Compound & Symmetry & Functional & Result & expt. \\
\hline
Li3NiCoMnO6 & C2, #5 & r²SCAN & lattice constant a 4.952 Å; lattice constant b 8.545 Å; lattice constant c 5.001 Å; cell angle β 109.38 degrees & - \\
B2 RuGa & Pm-3m, #221 & r²SCAN+rVV10 & lattice constant a 2.990 Å & a = 3.01 Å (diffraction) \\
Na2Ti3O7 & P21/m, #11 & PBEsol & lattice constant a 8.551 Å; lattice constant b 3.784 Å & - \\
CeB6 & Pm-3m, #221 & vdW-DF-cx & lattice constant a 4.108 Å & a = 4.13 Å (D2_1 (CaB6 type)) \\
srebrodolskite (Ca2Fe2O5) & - & AM05 & lattice constant a 5.405 Å; lattice constant b 14.634 Å; lattice constant c 5.516 Å & a = 5.39, b = 14.68, c = 5.64 Å (diffraction, on the paper's own axes) \\
Li2SO4·H2O & P21, #4 & HSEsol & lattice constant a 5.444 Å; lattice constant b 4.790 Å; lattice constant c 8.117 Å; cell angle β 107.03 degrees & a = 5.448, b = 4.834, c = 8.141 Å (single crystal, 90 K, single-crystal X-ray diffraction, on the paper's own axes) \\
CsCl-type RhAl & - & MS2 & lattice constant a 2.974 Å & a = 2.986 Å (CsCl type) \\
Fe2CoGa & F-43m, #216 & r²SCAN+rVV10 & lattice constant a 5.707 Å & - \\
Cd2SiO4 & Fddd, #70 & LDA & lattice constant a 5.930 Å; lattice constant b 9.684 Å; lattice constant c 11.702 Å & a = 6.011 Å (single crystal, single-crystal X-ray diffraction, on the paper's own axes) \\
ZrNiSn half-Heusler & - & vdW-DF3-opt2 & lattice constant a 6.105 Å & a = 6.109 Å (neutron powder diffraction) \\
rocksalt TmAs & Fm-3m, #225 & r²SCAN+D3 & lattice constant a 5.686 Å & a = 5.711 Å (NaCl type) \\
zincblende BeSe & - & r²SCAN & lattice constant a 5.170 Å & a = 5.139 Å (sphalerite, 298 K) \\